Computed values

| Compound | Space group | Case | measured | Method | Remark | Result |
|---|---|---|---|---|---|---|
| aluminum scandium nitride (Al2Sc5N7) | I-4m2 | - | - | PW91 | - | hole conductivity effective mass (directional harmonic mean) 5.774 m_0 |
| ordered W0.5Mo0.5O3 | Pm | (001)-plane biaxial strain: -3% | - | PBE0@PBE | - | computed energy band gap 3.19 eV |
| GeSi2O6 | C2 | uniaxially strained by +2% along [100] | - | PET-OMat-S (machine-learned potential) | without LO-TO splitting | highest Γ-point phonon frequency 1093 cm⁻¹ |
| zinc lead telluride (Zn2PbTe3) | P3m1 | - | - | DFT-LDA | - | enthalpy of formation -0.25 eV/atom |
| InBN2 | Cm | uniaxially strained by +3% along [010] | - | MACE-MPA-0 (machine-learned potential) | - | energy relative to the unstrained structure 13.13 meV/atom; uniaxial normal stress (compression negative) 11.66 GPa |
| Pb4S2SeTe | Pm | - | - | r2SCAN+rVV10 | doubtful | hole conductivity effective mass (directional harmonic mean) 0.293 m_0 |
| Ni2In-type NiMnGe | - | (0001)-plane biaxial strain: -2% | - | DFT (PBE) | - | average volume per atom 12.3 Å³ per atom |
| thortveitite-type In2Ge2O7 | C2/m | - | - | DFT (PBE) | - | average electron effective mass 0.24 m_0 |
| Sn2GeS3 | P-3m1 | - | - | DFT (PBEsol) | - | average volume per atom 22.1 Å³ per atom |
| lead germanide (PbGe3) | Cmcm | - | - | DFT-LDA | - | average volume per atom 26.8 Å³ per atom |
| LaCo2Ge2 | I4/mmm | at 8 GPa | - | revPBE | doubtful: the average over energy may be far from the value at the Fermi level itself, and can even change the other way | density of states within about 0.2 eV of the Fermi energy 0.724 states/eV per atom |
| hafnium molybdenum sulfide (HfMoS5) | I4mm | at a pressure of 1 GPa | - | DFT (PBE) | - | ΔV/V_0 -1.937 % |
| hexagonal cadmium(II) telluride | P6_3mc | uniaxially strained by -0.5% along [1-100] | unstrained CdTe (zincblende, F-43m): hole mass = 0.66 m_e | DFT (PBEsol) | - | hole conductivity effective mass (directional harmonic mean) 0.167 m_0; energy relative to the unstrained structure 0.126 meV/atom; uniaxial normal stress (compression negative) -0.196 GPa |
| AlGa3O6 | R3 | - | - | DFT-LDA | - | hole conductivity effective mass (directional harmonic mean) 1.456 m_0 |
| lithium copper oxide (LiCuO) | Cmme | - | LiCuO (I4/mmm): formation enthalpy = -391.9 kJ/mol (powder, 298 K, oxide melt drop solution calorimetry) | DFT-LDA | doubtful: it includes the strain energy of another functional's geometry | enthalpy of formation -1.16 eV/atom |
| NaHTeO4 | P2_1/c | - | - | MACE-MPA-0+D3(BJ) (machine-learned potential) | - | average volume per atom 13.8 Å³ per atom |
| SrInGe | Pnma | - | - | DFT (PBE) | - | average volume per atom 28.4 Å³ per atom |
| 1T-TaSe2 | P-3m1 | -0.75% biaxial strain in the (0001) plane | - | PBE+D3(BJ) | - | ε_zz (z normal to the (0001) plane) 0.412 % |
| SnSi4Ge5 | Imm2 | +3% shear strain between [001] and [100] | - | GFN1-xTB (tight binding) | - | energy relative to the unstrained structure 2.874 meV/atom; shear stress 1.284 GPa |
| lutetium barium copper oxide (LuBa2Cu3O6) | P4/mmm | (001)-plane biaxial strain: -2.4% | unstrained LuBa2Cu3O6 (P4/mmm): volume = 14.55 Å³/atom (diffraction) | r2SCAN meta-GGA | - | average volume per atom 14.1 Å³ per atom |
| Sc2PbTe4 | Pnma | - | - | DFT (PBE) | - | average electron effective mass 0.52 m_0 |
| InAuSb2 | P3m1 | - | - | SCAN | - | density of states within about 0.2 eV of the Fermi energy 0.514 states/eV per atom; mean magnitude of the group velocity on the Fermi surface 6.770 10⁵ m/s |
| iron diboride (FeB2) | Pnma | (010)-plane biaxial strain: -1% | unstrained FeB2 (P6/mmm): volume = 8.12 Å³/atom (diffraction) | DFT (PBEsol) | - | average volume per atom 6.9 Å³ per atom |
| B2 nickel titanium | - | - | - | DFT (PBEsol) | - | density of states within about 0.2 eV of the Fermi energy 1.370 states/eV per atom; mean magnitude of the group velocity on the Fermi surface 3.446 10⁵ m/s |